Calculated properties

| Formula | Space group | System | experimental value | Theory | Remark | Result |
|---|---|---|---|---|---|---|
| germanium diselenide | P3<sub>1</sub>21, No. 152 | - | GeSe2 (amorphous): optical gap 2.25 eV | GW (G0W0 from PBE) | - | calculated band gap 1.7 eV |
| ordered Hf<sub>0.25</sub>Zr<sub>0.25</sub>Ti<sub>0.5</sub>Si<sub>2</sub> | Cm, No. 8 | neutral Hf self-interstitial, 24-atom cell | - | r2SCAN+SOC | doubtful: a label or description may not fit the structure that was computed | density of states within about 0.4 eV of the Fermi level 0.412 states/eV per atom |
| nickel(II) oxide | Fm-3m, No. 225 | (001) slab, 12.6 Å film | NiO (NaCl type, Fm-3m): work function 5.55 eV | PBE | not the ground state | work function 4.3 eV |
| caesium dichloroiodide | R-3m, No. 166 | - | volume 35.27 Å³/atom (diffraction) | LDA | - | volume 31 Å³/atom |